First-principles data

Calculations on SnGe₂Si₂ (space group R3m, rhombohedral) (under 2 GPa pressure) with PBE yield a lattice parameter a of 4.079 Å, a c of 49.96 Å, a calculated density of 4.431 g/cm3, an average nearest-neighbor distance of 2.443 Å, a shortest center-to-vertex distance in the Ge coordination polyhedron of 2.397 Å and a distance from Ge to its farthest first-shell neighbor of 2.657 Å.
With PBEsol, we obtain for MgSnPbBr₆ (space group P312, trigonal) (under 8 GPa pressure) a lattice parameter a of 6.651 Å, a c of 6.173 Å, a calculated density of 5.825 g/cm3 and an average nearest-neighbor distance of 2.611 Å.
Calculations on Ag₂PdO₂ (space group Immm, orthorhombic) (under 2 GPa pressure) with PBE yield a lattice parameter a of 3.022 Å, a unit-cell parameter b of 4.563 Å, a c of 10.06 Å, a calculated density of 8.477 g/cm3, an average nearest-neighbor distance of 2.147 Å and a shortest center-to-vertex distance in the Pd coordination polyhedron of 2.057 Å. As measured, Ag2PdO2 (Immm) has a = 3.008, b = 4.555, c = 9.898 Å (diffraction, on the paper's own axes).
Calculations on α-quartz silicon(IV) oxide with PBE yield a lattice parameter a of 5.029 Å, a c of 5.518 Å, a calculated density of 2.476 g/cm3, an average nearest-neighbor distance of 1.625 Å, a shortest center-to-vertex distance in the Si coordination polyhedron of 1.625 Å and a distance from Si to its farthest first-shell neighbor of 1.628 Å. Experimentally, it has a = 4.913, c = 5.405 Å (alpha-quartz, powder XRD) and a density of 2.651 g/cm³ (β-quartz (low-temperature, trigonal), single crystal, 293 K).
Calculations on PdNiGe₂ (space group Pmn2₁, orthorhombic) (uniaxial strain ε = -1% along [001]) with PBE yield a lattice parameter a of 3.583 Å, a unit-cell parameter b of 5.632 Å, a c of 6.024 Å, a calculated density of 8.479 g/cm3, an average nearest-neighbor distance of 2.436 Å and a shortest center-to-vertex distance in the Ni coordination polyhedron of 2.444 Å.
Calculations on Mg₃Zn₅SSe₇ (space group Pm, monoclinic) (-1.5% (010) biaxial strain) with PBE yield a lattice parameter a of 8.081 Å, a unit-cell parameter b of 4.147 Å, a c of 12.11 Å, a calculated density of 4.274 g/cm3, an average nearest-neighbor distance of 2.455 Å and a shortest center-to-vertex distance in the Se coordination polyhedron of 2.452 Å.
With PBEsol, we obtain for PbRuP₂ (space group R3m, rhombohedral) (under 8 GPa pressure) a lattice parameter a of 3.822 Å, a c of 19.10 Å, a calculated density of 7.633 g/cm3, an average nearest-neighbor distance of 2.301 Å, a shortest center-to-vertex distance in the P coordination polyhedron of 2.203 Å and a distance from P to its farthest first-shell neighbor of 2.221 Å.
With PBE, we obtain for Mn₂PdZn (space group P4/mmm, tetragonal) a lattice parameter a of 3.164 Å, a c of 5.825 Å, a calculated density of 8.021 g/cm3 and an average nearest-neighbor distance of 2.663 Å.
Calculations on GaAlAs2 (space group R3m) with PBEsol yield a lattice parameter a of 4.012 Å, a c of 39.27 Å, a calculated density of 4.487 g/cm3 and an average nearest-neighbor distance of 2.454 Å.
With PBEsol, we obtain for ditantalum pentoxide (space group Cmmm, orthorhombic) (uniaxial strain ε = +1.6% along [010]) a lattice parameter a of 3.814 Å, a unit-cell parameter b of 13.22 Å, a c of 3.868 Å, a calculated density of 7.524 g/cm3, an average nearest-neighbor distance of 1.941 Å and a shortest center-to-vertex distance in the O coordination polyhedron of 1.916 Å. In experiments on unstrained Ta2O5 (orthorhombic), the density is 8.02 g/cm³ (theoretical density).
With PBEsol, we obtain for Ba3SnS5 (space group I4/mcm) (+1% biaxial strain in the (001) plane) a lattice parameter a of 8.441 Å, a c of 14.24 Å, a calculated density of 4.523 g/cm3, an average nearest-neighbor distance of 2.730 Å, a shortest center-to-vertex distance in the Sn coordination polyhedron of 2.363 Å and a distance from Sn to its farthest first-shell neighbor of 2.363 Å.
With rev-vdW-DF2, we obtain for carbon (space group R3̄m, rhombohedral) (+1.2% (0001) biaxial strain) a lattice parameter a of 2.495 Å, a c of 20.61 Å, a calculated density of 2.154 g/cm3, an average nearest-neighbor distance of 1.440 Å, a shortest center-to-vertex distance in the C coordination polyhedron of 1.440 Å and a distance from C to its farthest first-shell neighbor of 1.440 Å. In experiments on unstrained C (lonsdaleite (hexagonal diamond), P63/mmc), the density is 3.51 g/cm³ (calculated density).
With PBE, we obtain for WGeSi (space group I4mm, tetragonal) a lattice parameter a of 3.286 Å, a c of 8.081 Å, a calculated density of 10.83 g/cm3 and an average nearest-neighbor distance of 2.648 Å.
With PBEsol, we obtain for CoNiSi₂ (space group Pmn2₁, orthorhombic) a lattice parameter a of 3.123 Å, a unit-cell parameter b of 5.180 Å, a c of 5.731 Å, a calculated density of 6.226 g/cm3, an average nearest-neighbor distance of 2.256 Å and a shortest center-to-vertex distance in the Co coordination polyhedron of 2.269 Å.
With PBE, we obtain for Ba₂TiNbO₆ (space group P4/mmm, tetragonal) (+2% (001) biaxial strain) a lattice parameter a of 4.158 Å, a c of 8.046 Å, a calculated density of 6.106 g/cm3, an average nearest-neighbor distance of 2.203 Å, a shortest center-to-vertex distance in the Nb coordination polyhedron of 2.013 Å and a distance from Nb to its farthest first-shell neighbor of 2.079 Å.
Calculations on rock salt tin antimonide (uniaxial strain ε = +2% along [111]) with PBE yield a lattice parameter a of 6.190 Å, a calculated density of 6.737 g/cm3, an average nearest-neighbor distance of 3.095 Å, a shortest center-to-vertex distance in the Sn coordination polyhedron of 3.095 Å and a distance from Sn to its farthest first-shell neighbor of 3.095 Å. When unstrained SnSb (B1, Fm-3m) is measured, the density is 6.94 g/cm³. When unstrained SnSb (NaCl type, Fm-3m) is measured, a = 6.13 Å.
Calculations on Mo₂S₃Te (space group P3m1, trigonal) (P3m1-ordered, unlike-pair fraction 14%) with rev-vdW-DF2 yield a lattice parameter a of 3.255 Å, a c of 12.74 Å, a calculated density of 5.905 g/cm3 and an average nearest-neighbor distance of 2.470 Å.
With LDA, we obtain for BaSrTiSnO₆ (space group F4̄3m, cubic) a lattice parameter a of 7.947 Å, a calculated density of 6.452 g/cm3, an average nearest-neighbor distance of 2.122 Å, a shortest center-to-vertex distance in the Ba coordination polyhedron of 2.810 Å and a distance from Ba to its farthest first-shell neighbor of 2.810 Å.
Calculations on β-trigermanium tetranitride (space group P6₃/m, hexagonal) with LDA yield a lattice parameter a of 8.001 Å, a c of 3.064 Å, a calculated density of 5.356 g/cm3 and an average nearest-neighbor distance of 1.825 Å. Experimentally, it has a = 8.032, c = 3.078 Å (β). Experimentally, Ge3N4 (hexagonal) has a density of 5.25 g/cm³ (powder, 298 K).
Calculations on ZrTa₃Nb₄N₈ (space group P3m1, trigonal) (+1.5% (0001) biaxial strain) with PBE yield a lattice parameter a of 3.043 Å, a c of 22.19 Å, a calculated density of 10.43 g/cm3, an average nearest-neighbor distance of 2.225 Å, a shortest center-to-vertex distance in the Nb coordination polyhedron of 2.197 Å and a distance from Nb to its farthest first-shell neighbor of 2.253 Å.
With r2SCAN, we obtain for BaSrZr₂O₆ (space group P4/mmm, tetragonal) a lattice parameter a of 4.176 Å, a c of 8.351 Å, a calculated density of 5.739 g/cm3 and an average nearest-neighbor distance of 2.251 Å.
With PBE, we obtain for Ti₅MnSn₃ (space group P6₃/mcm, hexagonal) a lattice parameter a of 8.241 Å and a c of 5.499 Å.
With LDA, we obtain for Y₂InN₃ (space group P3̄m1, trigonal) (uniaxial strain ε = -2% along [0001]) a lattice parameter a of 3.396 Å, a c of 15.95 Å, a calculated density of 6.976 g/cm3, an average nearest-neighbor distance of 2.363 Å, a shortest center-to-vertex distance in the Y coordination polyhedron of 2.348 Å and a distance from Y to its farthest first-shell neighbor of 2.398 Å.
Calculations on hafnium germanate (space group Cmmm, orthorhombic) (uniaxial strain ε = -0.75% along [010]) with PBE yield a lattice parameter a of 6.560 Å, a unit-cell parameter b of 6.649 Å, a c of 3.078 Å, a calculated density of 7.794 g/cm3, an average nearest-neighbor distance of 1.956 Å and a shortest center-to-vertex distance in the Ge coordination polyhedron of 1.914 Å.